mBEEF run on RbC2N2I3 in Pmmn finished: calculated largest spacing between adjacent energy levels near the Fermi level = 3.454 eV, calculated E_LUMO − E_HOMO = 3.454 eV
HSE run on Sr3NBi in P63/mmc, S substituting for N, 1 in 6 finished: calculated largest spacing between adjacent energy levels near the Fermi level = 0.811 eV, calculated E_LUMO − E_HOMO = 0.000 eV; vs expt.: undoped Sr3NBi (Pm-3m): band gap 0.89 eV (powder, diffuse reflectance)
HSEsol run on YSc2InN4 in P2/m finished: calculated largest spacing between adjacent energy levels near the Fermi level = 1.780 eV, calculated E_LUMO − E_HOMO = 1.780 eV
HSE run on La3CuSnS7 in P63, Se_S (site 3 of 3), substitution level 1/28 finished: calculated largest spacing between adjacent energy levels near the Fermi level = 2.925 eV, calculated E_LUMO − E_HOMO = 2.925 eV
HSE run on CsICl6 in R-3m, neutral Cs vacancy, 32-atom cell finished: calculated largest spacing between adjacent energy levels near the Fermi level = 2.865 eV, calculated E_LUMO − E_HOMO = 0.000 eV
HSE run on Ba4SrAu2O8 in I4/mmm, La substituting for Ba, 1 in 12 (remark: doubtful: the run may have ended in a false, metastable or unconverged electronic or spin state) finished: calculated largest spacing between adjacent energy levels near the Fermi level = 2.527 eV, calculated E_LUMO − E_HOMO = 0.000 eV
M08-HX run on RbK2TeH in P4/mmm finished: calculated largest spacing between adjacent energy levels near the Fermi level = 5.502 eV, calculated E_LUMO − E_HOMO = 5.502 eV
r²SCAN run on PbFCl-type zirconium oxysulfide, neutral V_Zr, 24-atom host supercell (remark: doubtful: the moment doesn't fit the electron count, so bands are partly filled on this k-mesh) finished: calculated largest spacing between adjacent energy levels near the Fermi level = 1.748 eV, calculated E_LUMO − E_HOMO = 0.000 eV
HSE06+D3(BJ) run on ordered In0.25Ga0.75Te0.25Se0.75 in P3m1 finished: calculated largest spacing between adjacent energy levels near the Fermi level = 1.217 eV, calculated E_LUMO − E_HOMO = 1.217 eV
r2SCAN+rVV10 run on Pb2SnSTe2 in P3m1, Br_Te (next to 6 Pb), substitution level 1/8 (remark: doubtful: the cells may differ in a second way, such as a distortion that only some of them made, so their differences needn't come from the stated change) finished: calculated largest spacing between adjacent energy levels near the Fermi level = 0.258 eV, calculated E_LUMO − E_HOMO = 0.000 eV
CAM-B3LYP run on Ag2ZnSnS2Te2 in Fmm2, neutral Sn_Te, 32-atom host supercell finished: calculated largest spacing between adjacent energy levels near the Fermi level = 2.908 eV, calculated E_LUMO − E_HOMO = 2.908 eV
HSE run on SrCaSiO4 (calcium strontium orthosilicate) in P21/m, neutral V_Si, 28-atom host supercell finished: calculated largest spacing between adjacent energy levels near the Fermi level = 4.744 eV, calculated E_LUMO − E_HOMO = 4.744 eV
GGA-PBEsol run on Cs4Cu2SbBi in Amm2, Zn substituting for Cu, 25% Zn (remark: doubtful: the moment doesn't fit the electron count, so bands are partly filled on this k-mesh) finished: calculated largest spacing between adjacent energy levels near the Fermi level = 0.505 eV, calculated E_LUMO − E_HOMO = 0.000 eV
DD-r2SCANH run on Ca2LuSbO6 in R-3, neutral V_Ca, 40-atom host supercell finished: calculated largest spacing between adjacent energy levels near the Fermi level = 4.851 eV, calculated E_LUMO − E_HOMO = 0.000 eV, total spin magnetic moment of the cell = 2 μB, maximum spin magnetic moment on a single atom = 0.419 μB
GGA-PBEsol run on Fr2LaAgBr6 in Fm-3m, neutral La_i, 40-atom host supercell (remark: doubtful: the moment doesn't fit the electron count, so bands are partly filled on this k-mesh) finished: calculated largest spacing between adjacent energy levels near the Fermi level = 1.996 eV, calculated E_LUMO − E_HOMO = 0.000 eV
HSE run on ordered Sc0.25In0.375Ga0.375N in Cm, neutral V_N (site 6 of 8), 32-atom host supercell (remark: doubtful: the moment doesn't fit the electron count, so bands are partly filled on this k-mesh) finished: calculated largest spacing between adjacent energy levels near the Fermi level = 1.901 eV, calculated E_LUMO − E_HOMO = 0.000 eV, total spin magnetic moment of the cell = 0.559 μB, maximum spin magnetic moment on a single atom = 0.038 μB
AM05 run on SrMnCr2O8 in P-3 (remark: not the ground state; doubtful) finished: calculated largest spacing between adjacent energy levels near the Fermi level = 0.828 eV
HSE run on RbAsO2 (rubidium metaarsenite) in Pbcm, neutral V_As, 32-atom host supercell finished: calculated largest spacing between adjacent energy levels near the Fermi level = 3.120 eV, calculated E_LUMO − E_HOMO = 3.120 eV, total spin magnetic moment of the cell = 1 μB, maximum spin magnetic moment on a single atom = 0.399 μB
rVV10 run on orpiment (arsenic trisulfide), Br_S (site 1 of 3), 4.17% Br doping finished: calculated largest spacing between adjacent energy levels near the Fermi level = 1.078 eV, calculated E_LUMO − E_HOMO = 0.000 eV; vs expt.: undoped As2S3 (monoclinic, P21/c): band gap 2.5 eV
HSE06+D3(BJ) run on LuSBr in Pmmn, P_S, substitution level 1/8 finished: calculated largest spacing between adjacent energy levels near the Fermi level = 1.913 eV, calculated E_LUMO − E_HOMO = 1.270 eV, total spin magnetic moment of the cell = 1 μB, maximum spin magnetic moment on a single atom = 0.548 μB
SCAN+rVV10 run on orthorhombic zinc germanium nitride, Sn_Ge, substitution level 1/8 finished: calculated largest spacing between adjacent energy levels near the Fermi level = 1.869 eV, calculated E_LUMO − E_HOMO = 1.869 eV; vs expt.: undoped ZnGeN2 (Pna21): band gap 3.4 eV (photoluminescence)
TASK run on Mg2Cd5HgTe8 in Cm finished: calculated largest spacing between adjacent energy levels near the Fermi level = 1.945 eV, calculated E_LUMO − E_HOMO = 1.945 eV
r²SCAN run on Fr2AsOF5 in I4mm, neutral V_Fr, 36-atom host supercell finished: calculated largest spacing between adjacent energy levels near the Fermi level = 4.040 eV, calculated E_LUMO − E_HOMO = 0.000 eV
HSE run on RbEuS2O8 in C2/c, Br_O (site 2 of 4), substitution level 1/32 (remark: doubtful) finished: calculated largest spacing between adjacent energy levels near the Fermi level = 2.838 eV